DFT results

| Crystal | Symmetry | Case | measured | Method | Electron affinity χ [eV] |
|---|---|---|---|---|---|
| zinc-blende SnC | - | (110) slab, 7.2 Å film, hydrogen-capped | - | HSE06@PBE | 2.2 |
| ordered Ge₀.₅Si₀.₅O₂ | C2 | (001) slab, 19.0 Å film | - | RPBE | 4.4 |
| α-GeSe | Pnma | sheet, 2 layers | GeSe (Pnma): electron affinity 4.27 eV (ionisation energy less the band gap) | r2SCAN | 3.5 |
| ferroelectric NbLiO₃ | - | (11-20) slab, 7.7 Å film | NbLiO3 (R3c): electron affinity 1.5 eV | r²SCAN+rVV10 | 4.2 |